Computed values

Formula; Space group; Case; observed; Functional; Volume [Å³/atom]
Sc4Ti2N (scandium titanium nitride); #139; -; -; r2SCAN meta-GGA; 20.8
SrLaInO4 (strontium lanthanum indium oxide); #107; -; -; WC; 15.3
KBiSTe; #160; -; -; SevenNet-0 (machine-learned potential); 32.9
SnHfMoS6 (tin hafnium molybdenum sulfide); #156; under an applied pressure of 4 GPa; -; rVV10; 19.9
Mg2HgSe3; C2/m; -; -; DFT (PBEsol); 21.4
intermetallic CoAu5In2Bi2; #156; -; -; DFT (PBEsol); 21.2
intermetallic Pd3Au; #65; -; -; CHGNet 0.3.0 (machine-learned potential); 16.0
RbCrVCl6 (rubidium chromium vanadium chloride); #163; -; -; DFT (PBEsol); 27.2
GaSCl; #160; -; -; HSE06+D3; 23.9
LaAgO3 (lanthanum silver oxide); #221; -; -; DFT (PBEsol); 13.1
La4Ti3O12 (lanthanum titanium oxide); #148; -; volume 12.33 Å³/atom (diffraction); MACE-MPA-0+D3(BJ) (machine-learned potential); 12.3
intermetallic Ni6FeIr; #164; -; -; DFT (PBEsol); 11.0
Ti4S2Se5Te; #156; -; -; r2SCAN+D3(BJ); 21.7
intermetallic Pd4In3; #139; -; -; DFT (PBEsol); 17.3
Ti4Si3Ge; #10; uniaxial strain ε = +1.5% along [100]; -; r2SCAN meta-GGA; 15.0
Y2Si2O7; P21/m; +1% biaxial strain in the (010) plane; unstrained Y2Si2O7 (P21/m): volume 12.79 Å³/atom (diffraction); MACE-MPA-0 (machine-learned potential); 13.5